First-principles data

We ran r2SCAN+D3(BJ)-ATM on Mg3IrAu2 (P4/mmm) and found that its volume is 16.3 Å³/atom.

We ran r²SCAN on VFeRhPt (Pmmm) (+1% uniaxial strain along [001]) (remark: doubtful) and found that its volume is 13.7 Å³/atom.

When Sc₃CuZn₃Si₂ (P6̄2m, #189) is calculated with BEEF-vdW, the volume is 16.6 Å³/atom.

We ran PBEsol+D3(BJ) on InSnSb (F4̄3m, #216) and found that its volume is 29.9 Å³/atom.

We ran HSE06 on Pb₄CdSnTe₆ (P3̄m1, #164) and found that its volume is 33.0 Å³/atom.

We ran MACE-MPA-0 (machine-learned potential) on LiBaGaSb₂ (I4̄m2, #119) and found that its volume is 28.6 Å³/atom.

We ran r2SCAN+rVV10 on ordered Ga₀.₄Al₀.₆P₀.₆As₀.₄ (R3m, #160) (under biaxial strain of +0.5% in the (0001) plane) and found that its volume is 21.4 Å³/atom.

We ran AM05 on LiScAuTl (F-43m) and found that its volume is 18.2 Å³/atom.

When NaMgBO₃ (P1̄, #2) is calculated with LDA, the volume is 10.1 Å³/atom. When NaMgBO3 (C2/c) is measured, the volume is 10.02 Å³/atom (295 K, diffraction).

We ran PBEsol on Y2AgO2 (Fmmm) and found that its volume is 17.7 Å³/atom.

We ran r2SCAN+SOC on galena (PbS) (Fm3̄m, #225) (uniaxial strain ∥ [110]: +0.5%) and found that its volume is 26.4 Å³/atom. As measured, unstrained PbS (Fm-3m) has a volume of 26.15 Å³/atom (diffraction).

We ran PBEsol on Mg3BN3 (P4/mmm) (at 10 GPa) and found that its volume is 9.9 Å³/atom. Experimentally, Mg3BN3 (P63/mmc) at ambient pressure has a volume of 12.46 Å³/atom (diffraction).

When NbLiCu₄ (F4̄3m, #216) is calculated with PBEsol, the volume is 12.9 Å³/atom.

We ran r2SCAN+D3(BJ) on KTe (Pbam) (-0.8% biaxial strain in the (001) plane) and found that its volume is 34.2 Å³/atom. In experiments on unstrained KTe (P63/mmc), the volume is 42.70 Å³/atom (diffraction).

We ran HSE06 on NbMoVCrC₂ (P4mm, #99) and found that its volume is 11.3 Å³/atom.

When V₃P (Pm3̄n, #223) is calculated with r²SCAN, the volume is 12.2 Å³/atom.

When Zr₃S₂Se₄ (R3, #146) (uniaxial strain ∥ [0001]: +1%) is calculated with GFN1-xTB (tight binding) (remark: doubtful: it relaxed to a cell whose proportions differ from the given one's by over 8%), the volume is 23.7 Å³/atom.

When ZrTiPt (I4mm) is calculated with PET-OMat-S (machine-learned potential), the volume is 18.1 Å³/atom.

We ran PET-OMat-S (machine-learned potential) on NaLiZnSiSe₄ (Pc, #7) and found that its volume is 25.6 Å³/atom.

When Ta2Co (I4/mcm) (-1% biaxial strain in the (110) plane) is calculated with EAM (force field), the volume is 15.6 Å³/atom. Measurements on unstrained Ta2Co (I4/mcm) find a volume of 15.49 Å³/atom (diffraction).

We ran r²SCAN on KAlSiO₄ (I4̄, #82) (under biaxial strain of +2.4% in the (110) plane) and found that its volume is 15.8 Å³/atom. As measured, unstrained KAlSiO4 (P63) has a volume of 14.32 Å³/atom (diffraction).

When Sc2S2Te (Immm) (+3% biaxial strain in the (100) plane) is calculated with PBEsol, the volume is 25.1 Å³/atom.

When CdS (Pmmn) is calculated with r²SCAN, the volume is 27.7 Å³/atom. Experimentally, CdS (F-43m) has a volume of 24.81 Å³/atom (diffraction).

When ordered Ga₀.₂₅Al₀.₇₅N (C2/m, #12) is calculated with r²SCAN, the volume is 8.5 Å³/atom.

We ran PBEsol on Ba₃LaC₄ (I4/mmm, #139) and found that its volume is 22.2 Å³/atom.

We ran r²SCAN on BeZnS₂ (P3m1, #156) and found that its volume is 17.0 Å³/atom.

We ran r²SCAN on MnFe₂Al₃ (Cmmm, #65) and found that its volume is 13.1 Å³/atom.

We ran LDA on AgAuS₂ (C2/m, #12) (uniaxial strain ∥ [100]: +1%) and found that its volume is 18.5 Å³/atom.

When ordered HgTe₀.₅S₀.₅ (P4̄m2, #115) is calculated with Stillinger-Weber (force field), the volume is 29.1 Å³/atom.

When Sr₄Te₃ (R3̄m, #166) (pressurized to 1.5 GPa) is calculated with PET-OMat-S+D3(BJ) (machine-learned potential), the volume is 37.7 Å³/atom.

When Ag (Fm3̄m, #225) (under biaxial strain of +1.5% in the (111) plane) is calculated with PBEsol, the volume is 16.9 Å³/atom. Experiment gives unstrained Ag (Fm-3m) a volume of 17.06 Å³/atom (diffraction).

We ran SevenNet-l3i5 (machine-learned potential) on TiV₂C (Cmcm, #63) (remark: doubtful: it relaxed to a cell whose proportions differ from the given one's by over 8%) and found that its volume is 11.4 Å³/atom.